crystal  space group  case  method  result  experiment
La2CuSbS5  Pnma  -  HSE  calculated least direct gap 1.17 eV  La2CuSbS5 (Ima2): band gap = 2.06 eV
Ge2SbO6  P42/mnm  -  r2SCAN+rVV10  density 6.31 g/cm³; energy above competing phases 184 meV/atom; cohesive energy 4.72 eV/atom; states at Fermi level 0.20 per eV per atom  -
LiAu2  R-3m  spin-orbit: if heavy  the bands' velocities (r2SCAN, with PBEsol's spin-orbit correction)  plasma energy in r2SCAN 7.75 eV  -
Na2W2O7  P21  -  HSE  calculated least direct gap 3.72 eV  -
HgCd2SeS2  Cmc21  -  G0W0@r2SCAN (with r2SCAN's spin-orbit coupling added)  calculated least direct gap by G0W0 with spin-orbit coupling 1.46 eV; calculated excess of the least direct gap over the band gap by G0W0 with spin-orbit coupling 0.00 eV  -
Fe2Pd  I4/mmm  -  r²SCAN  volume 13.2 Å³ per atom  -
MnP-type NiGe  -  -  r²SCAN  formation energy -0.27 eV per atom  -
SrO2  C2/c  -  r2SCAN+rVV10  formation energy -2.17 eV per atom  SrO2 (tetragonal, I4/mmm): formation enthalpy = -633.5 kJ/mol (298 K)
Be3V2O8  P-4  -  r²SCAN  bulk modulus 85 GPa  -
NbMo2  I4/mmm  -  GGA-PBEsol  resistivity at 300 K of a square wire 8 nm wide 15.0 μΩ cm  -
ZnAl2O4 spinel  Fd-3m  temperature: 300  r²SCAN  lattice thermal conductivity in its best direction at 300 K by the Boltzmann equation in r2SCAN 29.19 W/(m K); mean lattice thermal conductivity with one isotope of each element at 300 K by the Boltzmann equation in r2SCAN 30.04 W/(m K); share of the heat-carrying phonons' scattering that is by four-phonon collisions at 300 K by the Boltzmann equation in r2SCAN 2.9 %; free path beyond which half of the heat is carried at 300 K by the Boltzmann equation in r2SCAN 109.2 nm; lattice thermal conductivity along a at 300 K by the Boltzmann equation in r2SCAN 29.19 W/(m K); lattice thermal conductivity along b at 300 K by the Boltzmann equation in r2SCAN 29.19 W/(m K)  thermal conductivity = 27.3 W/(m K) (ceramic, 97.0% dense, xenon flash)
SrFeP2O7  P21/c  -  r2SCAN+U, with HSE06's ε∞  highest vibration at Γ, with the longitudinal shift 1205 cm⁻¹; polar coupling factor 1/ε∞ − 1/ε0 0.234  -
BaHgGeSe4  Ama2  -  r2SCAN's bands fitted to HSE06's (with spin-orbit coupling)  band gap of the bands used, in HSE06 with spin-orbit coupling 2.09 eV  -
VF2  P-3m1  -  r2SCAN+U+rVV10  magnetic moment 0.00 μB per atom  -
In5SnTe6  P-3m1  -  r²SCAN  root-mean-square Fermi velocity 6.29 10⁵ m/s; plasma frequency along a 3.86 eV; plasma frequency along b 3.86 eV; plasma frequency along c 4.23 eV  -
(10-10)-oriented HgCdTe2 surface  P3m1  -  r²SCAN  surface energy 0.17 J/m²  -